crystal	space group	system	method	result	measured
Li5AlGe2 (lithium aluminum germanide)	Pmmn	-	GGA-PBE	energy of formation -0.34 eV per atom	-
PbI2	Fd-3m	-	r2SCAN+rVV10	volume 43.0 Å³ per atom	PbI2 (R-3m): volume 41.84 Å³/atom (diffraction)
Ba3Ho4O9	P-6	-	r²SCAN	density 7.35 g/cm³; energy above competing phases 118 meV/atom	-
Ag2PdO2	Cmmm	-	HSE	theoretical band gap 1.40 eV	-
Al2SiCN2	P3m1	-	r²SCAN	energy of formation -1.16 eV per atom	-
Eu-Pd-In compound EuPdIn2	Cmcm	-	r²SCAN	volume 23.6 Å³ per atom	-
SrP (strontium phosphide)	P-62m	-	r2SCAN+rVV10	energy of formation -1.26 eV per atom	-
α-CoV2O6	C2/m	-	r2SCAN+U	volume 11.2 Å³ per atom	CoV2O6 (C2): volume 11.12 Å³/atom (diffraction)
YPt2Ge2 (yttrium platinum germanide)	Fmmm	no spin	r²SCAN	volume 18.7 Å³ per atom	-
AgTaCl7	P-1	-	r²SCAN	largest atomic moment 0.38 μB; magnetisation 0.00 T; lead of parallel spins over the best other order -1 meV per magnetic atom	-
Rb3Na2H5 (rubidium sodium hydride)	Immm	-	r²SCAN	shear modulus 10.7 GPa; Young's modulus 26 GPa	-
NaAs2O3Cl	R3m	-	r2SCAN+rVV10	theoretical band gap 4.12 eV	-
Na2CoO3 (sodium cobalt oxide)	Cmc2_1	-	HSE	volume 14.2 Å³ per atom	-
KMnFeF6	F-43m	-	GGA-PBE	net moment 0.00 μB per atom	-
La-Ni-Ga compound LaNi2Ga2	I4/mmm	-	r²SCAN	energy of formation -0.55 eV per atom	-
Hf5Ru11B4 (hafnium ruthenium boride)	P4/m	-	r²SCAN	bulk modulus 258 GPa	-